First-principles data

compound	symmetry	system	theory	remark	highest zone-center phonon [cm-1]	observed
ordered Ga₀.₅Al₀.₅N	R3m	+3% biaxial strain in the (11-20) plane	r²SCAN	without LO-TO splitting	674	-
Cd5ZnS5Se	P3m1	-	Stillinger-Weber (force field)	without LO-TO splitting	441	-
CuInOS	Pmm2	-	MACE-MPA-0 (machine-learned potential)	without LO-TO splitting	442	-
Al2AsSb	P-4m2	-	PBE	without LO-TO splitting	350	-
PtCo2Al6	Immm	-	PBE	without LO-TO splitting	347	-
L10 PtZn	-	-1.2% biaxial strain in the (001) plane	PBE	without LO-TO splitting	193	-
MgHgCl2Br2	Cm	-	PET-OMat-S+D3(BJ) (machine-learned potential)	without LO-TO splitting	272	-
zinc-blende GaAs	F-43m	-4.5% uniaxial strain along [111]	PET-OMAD-S (machine-learned potential)	without LO-TO splitting	272	unstrained GaAs (F-43m): highest zone-centre phonon 269.1 cm⁻¹ (polycrystal, 295 K, micro-Raman)
rutile (titanium dioxide)	-	+3.6% shear strain between [110] and [001]	GFN1-xTB (tight binding)	without LO-TO splitting	671	unstrained TiO2 (rutile, P42/mnm): highest zone-centre phonon 826 cm⁻¹ (single crystal, B2g mode)
wurtzite mercury selenide	-	on the lattice of CdSe	PBE	without LO-TO splitting	172	unstrained HgSe (F-43m): highest zone-centre phonon 132 cm⁻¹ (far-infrared reflectivity)
InAl2As3	P3m1	+2.4% uniaxial strain along [0001]	PBE+D3(BJ)	without LO-TO splitting	360	-
CoNiSi₄	P4/mmm	-2% uniaxial strain along [001]	PET-OMat-S (machine-learned potential)	without LO-TO splitting	404	-
LaIr₃Si₂	P6/mmm	-	PET-MAD-S 1.6 (machine-learned potential)	without LO-TO splitting	388	-
Ge3Sn	P3m1	-	PBEsol	without LO-TO splitting	254	-
Ca₆BiPbN₂	Fm-3m	-	LDA	without LO-TO splitting	409	-
hcp Al	P63/mmc	-0.5% biaxial strain in the (0001) plane	PBE	without LO-TO splitting	299	-
SnSi₅	P-3m1	-	PBEsol	without LO-TO splitting	480	-
aluminum nitride	P6₃/mmc	+1.5% uniaxial strain along [11-20], other dimensions held	MEAM (force field)	without LO-TO splitting	705	AlN (F-43m): highest zone-centre phonon 646 cm⁻¹ (film, infrared spectroscopic ellipsometry)
AgCuBr₂	P-4m2	-	PET-MAD-S 1.6+D3(BJ) (machine-learned potential)	without LO-TO splitting	155	-
TlGaPAs	Pmm2	-	PBE	without LO-TO splitting	303	-
LiBaAs	P-6m2	-1.2% biaxial strain in the (0001) plane	PBE	without LO-TO splitting	356	-
rutile NiF2	P42/mnm	+3% biaxial strain in the (001) plane	CHGNet 0.3.0 (machine-learned potential)	without LO-TO splitting	397	-
AlCu	P4/mmm	+2.25% biaxial strain in the (001) plane	MACE-MPA-0 (machine-learned potential)	without LO-TO splitting	234	-
HgBe₃S₃Se	P3m1	-	PBE	without LO-TO splitting	602	-
TaW₂Mo	P2/m	-	MACE-MPA-0 (machine-learned potential)	without LO-TO splitting	232	-
Cd2ZnTe3	Imm2	-2% biaxial strain in the (010) plane	bond-order (force field)	without LO-TO splitting	240	-
palladium ditelluride	-	2D form, -1% biaxial strain in its plane	PBEsol	without LO-TO splitting	229	-
Ga₄AlSbAs₄	I-4m2	-	GFN1-xTB (tight binding)	without LO-TO splitting	326	-
B20 cobalt monosilicide	P2₁3	-	PBE	without LO-TO splitting	423	highest zone-centre phonon 420 cm⁻¹ (single crystal, infrared reflectivity)
CdZnO2	P3m1	at 10 GPa	PBE+U	without LO-TO splitting	592	-
wurtzite cadmium sulfide	P6₃mc	+3% uniaxial strain along [11-20], other dimensions held	PBEsol	without LO-TO splitting	286	CdS (F-43m): highest zone-centre phonon 246 cm⁻¹ (film, 4.1 nm, 100 K, in situ resonant Raman)
trigonal Se	P3221	+6.75% shear strain between [1-100] and [0001]	PET-MAD-S 1.6+D3(BJ) (machine-learned potential)	doubtful: it relaxed to a cell whose proportions differ from the given one's by over 8%; without LO-TO splitting	223	unstrained Se (trigonal, P3121): highest zone-centre phonon 237 cm⁻¹ (A1 mode, Raman scattering)